MACE-MPA-0 (machine-learned potential) predicts that Rh4CoNi5 (space group C2/m) has a formation energy of 0.04 eV per atom.

DFT (r2SCAN) gives trigonal PbSrK₂Ge₂O₇ (space group P3, No. 143) a formation energy of -1.99 eV per atom.

r²SCAN+D3(BJ) gives monoclinic Sn₂NbS₄Se₂ (space group C2/m, No. 12) a formation energy of -0.68 eV per atom.

DFT (PBEsol) gives orthorhombic Au₃SnNb₈C₄ (space group Imm2, No. 44) a formation energy of -0.52 eV per atom.

DFT (PBEsol) gives Au4Cu2Li3 (space group C2/m) a formation energy of -0.31 eV per atom.

SevenNet-l3i5 (machine-learned potential) predicts that Sc3Ga (space group Pm-3m) has a formation energy of -0.34 eV per atom.

DFT (PBEsol) gives orthorhombic cadmium diarsenide (CdAs₂) (space group Pna2₁, No. 33) a formation energy of -0.02 eV per atom. In the lab, CdAs2 (tetragonal, I4122) shows a formation enthalpy of -17.5 kJ/mol (298 K).

optB88-vdW predicts that orthorhombic Pd₃Ta (space group Pmmn, No. 59) (remark: doubtful: it includes the strain energy of another functional's geometry) has a formation energy of -0.46 eV per atom. Experiment gives Pd3Ta (I4/mmm) a formation enthalpy of -144.4 kJ/mol (direct synthesis calorimetry at 1473 K).

hybrid DFT (HSE06) predicts that RuCu2Al3 (space group P4/mmm) (remark: doubtful: it includes the strain energy of another functional's geometry) has a formation energy of -0.52 eV per atom.

DFT (r2SCAN) predicts that monoclinic Ta₃NbC₂ (space group C2/m, No. 12) has a formation energy of -0.70 eV per atom.

SOGGA11 predicts that orthorhombic Al₃NiCo₄ (space group Cmmm, No. 65) (remark: doubtful: it includes the strain energy of another functional's geometry) has a formation energy of -0.37 eV per atom.

optB88-vdW predicts that hexagonal CoNbSi (space group P6̄2m, No. 189) (remark: doubtful: it includes the strain energy of another functional's geometry) has a formation energy of -0.55 eV per atom.

DFT (LDA) predicts that monoclinic Pt₂TaS₃Se₃ (space group Cm, No. 8) (remark: doubtful: it includes the strain energy of another functional's geometry) has a formation energy of -0.57 eV per atom.

DFT (r2SCAN) predicts that orthorhombic SnSrBaO₄ (space group Cmc2₁, No. 36) has a formation energy of -2.65 eV per atom.

SevenNet-0+D3(BJ) (machine-learned potential) predicts that monoclinic germanium oxide (GeO₂) (space group C2/m, No. 12) has a formation energy of -1.72 eV per atom. As measured, GeO2 (phase not stated) has a formation enthalpy of -536.8 kJ/mol, or -1.855 eV/atom (298 K).

r²SCAN+D3(BJ)-ATM predicts that monoclinic barium titanium oxide (BaTiO₃) (space group C2/c, No. 15) has a formation energy of -3.32 eV per atom. In the lab, BaTiO3 (P4mm) shows a formation enthalpy of -1660 kJ/mol (298 K, Barin's thermochemical tables).

hybrid DFT (HSE06) gives orthorhombic Rh₃Zr₂Hf (space group Immm, No. 71) (remark: doubtful: it includes the strain energy of another functional's geometry) a formation energy of -1.06 eV per atom.

rSCAN gives Rb2LiMnH6 (space group P-3m1) (remark: doubtful: it includes the strain energy of another functional's geometry) a formation energy of -0.30 eV per atom.

hybrid DFT (HSE06) gives trigonal Ga₂Rh₃Mn (space group P3̄m1, No. 164) (remark: doubtful: it includes the strain energy of another functional's geometry) a formation energy of -0.91 eV per atom.

hybrid DFT (HSE06) gives InAlSe2 (space group Cc) (remark: doubtful: it includes the strain energy of another functional's geometry) a formation energy of -0.73 eV per atom.

DFT (LDA) predicts that YAgSe2 (space group P2/m) (remark: doubtful: it includes the strain energy of another functional's geometry) has a formation energy of -1.17 eV per atom.

DFT (r2SCAN) predicts that hexagonal CoHfGe (space group P6̄2m, No. 189) has a formation energy of -0.63 eV per atom.

SevenNet-l3i5+D3(BJ) (machine-learned potential) gives a 2D form of monoclinic SnGeSb₄Te₈ (space group Pm, No. 6) (1 layer) a formation energy of -0.09 eV per atom.

DFT (LDA) predicts that SrCaAu4Al2 (space group C2/m) (remark: doubtful: it includes the strain energy of another functional's geometry) has a formation energy of -0.65 eV per atom.